{"formula": "Mn3AlO6", "sg": "#33", "xc": "r²SCAN", "maximum on-site magnetic moment [Bohr magnetons]": 3.35, "saturation magnetization [T]": 1.35, "absolute value of the spin polarization at EF [%]": 100, "energy change from FM to the most stable non-FM ordering [meV per magnetic atom]": 12.2}
{"formula": "Mn2Fe2NiZn", "sg": "P4/nmm", "xc": "r²SCAN", "density [g/cc]": 7.63, "E_coh per atom [eV per atom]": 3.74, "D(EF) [per eV per atom]": 0.523}
{"formula": "CuMn7O12", "sg": "#204", "xc": "r²SCAN", "ΔEf [eV per atom]": -1.87}
{"formula": "Cs5BiO5", "sg": "Cm", "xc": "HSE", "calculated band gap Eg [eV]": 2.53}
{"formula": "Rb2CuF4", "sg": "#139", "xc": "r²SCAN", "maximum on-site magnetic moment [Bohr magnetons]": 0.75, "saturation magnetization [T]": 0.00, "energy change from FM to the most stable non-FM ordering [meV per magnetic atom]": -1}
{"formula": "chromium vanadate (CrVO4)", "sg": "#109", "xc": "r²SCAN+U+rVV10", "ΔEf [eV per atom]": -2.32}
{"formula": "BiOBr", "sg": "Pnma", "xc": "r²SCAN", "ΔEf [eV per atom]": -1.16, "experiment": "BiOBr (P4/nmm): formation enthalpy -297 kJ/mol"}
{"formula": "CaCrF5", "sg": "#15", "xc": "r²SCAN", "density [g/cc]": 3.15, "decomposition energy (negative if stable) [meV atom⁻¹]": 7, "E_coh per atom [eV per atom]": 5.01}
{"formula": "Mg4Fe3O7", "sg": "#146", "xc": "r²SCAN+rVV10", "calculated minimum vertical gap between the valence and conduction bands [eV]": 1.27}
{"formula": "BeInAlS4", "sg": "#82", "xc": "HSE", "ΔEf [eV per atom]": -0.99}
{"formula": "LiFeSe2", "sg": "#122", "xc": "r²SCAN+rVV10", "maximum on-site magnetic moment [Bohr magnetons]": 3.48, "saturation magnetization [T]": 0.00, "energy change from FM to the most stable non-FM ordering [meV per magnetic atom]": -456}
{"formula": "Na3LaBr6", "sg": "#146", "xc": "diffusion Monte Carlo on cohesion (with LDA's fixed nodes, against r²SCAN+rVV10)", "diffusion Monte Carlo correction to the cohesive energy [eV per atom]": 0.03}
{"formula": "TlAlF6", "sg": "P4122", "case": "temperature: 300", "xc": "self-consistent phonons (a learned potential corrected by r²SCAN, on DFT's structure as the potential relaxed it when warm)", "lowest static phonon frequency in the supercell at 300 K (SCPH, r2SCAN-corrected potential) [1/cm]": 20, "lowest cell-doubling ω_static (SCPH, 300 K, r2SCAN-corrected MLP) [1/cm]": 20, "static frequency of the lowest-lying zone-centre optic mode at 300 K by SCPH with an interatomic potential corrected to the r2SCAN level [1/cm]": 21, "anharmonicity score σ^A with quantum zero-point fluctuations at 300 K from SCPH using an r2SCAN-corrected machine-learned potential": 0.28, "SCPH atomic volume at 300 K using an r2SCAN-corrected potential [Å³/atom]": 18.79, "SCPH phonon free energy at 300 K using a machine-learned potential corrected to r2SCAN [meV atom⁻¹]": 18.0}
{"formula": "Rb2SrWO5", "sg": "#63", "xc": "GGA-PBEsol", "atomic volume [Å³/atom]": 17.6}
{"formula": "Cs2HgSe2", "sg": "#55", "xc": "r²SCAN+rVV10", "atomic volume [Å³/atom]": 40.0, "experiment": "volume 39.83 Å³/atom (100 K, diffraction)"}
{"formula": "SmTe2", "sg": "P4/nmm", "xc": "r²SCAN+rVV10", "ΔEf [eV per atom]": -1.45}
{"formula": "ZnMn4S5", "sg": "R3m", "xc": "HSE", "Eg (HSE06) [eV]": 3.35}
{"formula": "TlHgF2", "sg": "#139", "xc": "r²SCAN, from the elastic constants", "compressional wave speed in the polycrystal [km s⁻¹]": 1.96, "polycrystalline transverse sound velocity [km s⁻¹]": 1.09, "Debye temperature (TD) derived from the elastic tensor [K]": 132}
{"formula": "promethium(III) oxide (Pm2O3)", "sg": "#167", "xc": "r²SCAN", "remark": "4f levels left out", "calculated minimum vertical gap between the valence and conduction bands [eV]": 4.76}
{"formula": "EuB2O3F2", "sg": "#157", "xc": "HSE06+D3", "calculated minimum vertical gap between the valence and conduction bands [eV]": 4.93, "density [g/cc]": 5.51}
{"formula": "PdBrCl", "sg": "#148", "xc": "r²SCAN+rVV10", "ΔEf [eV per atom]": -0.55}
{"formula": "lithium nickel oxide (LiNiO2)", "sg": "#14", "xc": "r²SCAN+U", "ΔEf [eV per atom]": -1.51, "experiment": "LiNiO2 (R-3m): formation enthalpy -593.2 kJ/mol (powder, 298 K, high-temperature oxide melt drop solution calorimetry)"}
{"formula": "rubidium nickel fluoride (RbNiF3)", "sg": "#194", "xc": "r²SCAN+U", "ΔEf [eV per atom]": -2.60}
{"formula": "Cu2HgCl4", "sg": "I-42m", "xc": "r²SCAN+rVV10", "net magnetic moment μ [Bohr magnetons per atom]": 0.00}
{"formula": "TiMoBr6", "sg": "#84", "xc": "r²SCAN+U+rVV10", "density [g/cc]": 4.24}
{"formula": "Li3Zn", "sg": "#225", "xc": "GGA-PBE", "atomic volume [Å³/atom]": 16.4}
{"formula": "manganese(II) sulfate (MnSO4)", "sg": "#74", "xc": "r²SCAN", "net magnetic moment μ [Bohr magnetons per atom]": 0.00}
{"formula": "K17Pb2", "sg": "#12", "xc": "r²SCAN", "net magnetic moment μ [Bohr magnetons per atom]": 0.03}
{"formula": "K2TiF6", "sg": "P-3m1", "xc": "HSE", "net magnetic moment μ [Bohr magnetons per atom]": 0.00}
{"formula": "Ca2SiB2O7", "sg": "#113", "xc": "evGW0 from r²SCAN", "smallest direct gap from eigenvalue self-consistent GW0 [eV]": 9.60}
{"formula": "tantalum monochloride (TaCl)", "sg": "#173", "case": "nonmagnetic calculation", "xc": "r²SCAN+rVV10", "atomic volume [Å³/atom]": 26.6}
{"formula": "Th6O3N3Te8", "sg": "#38", "xc": "r²SCAN+rVV10", "atomic volume [Å³/atom]": 23.5}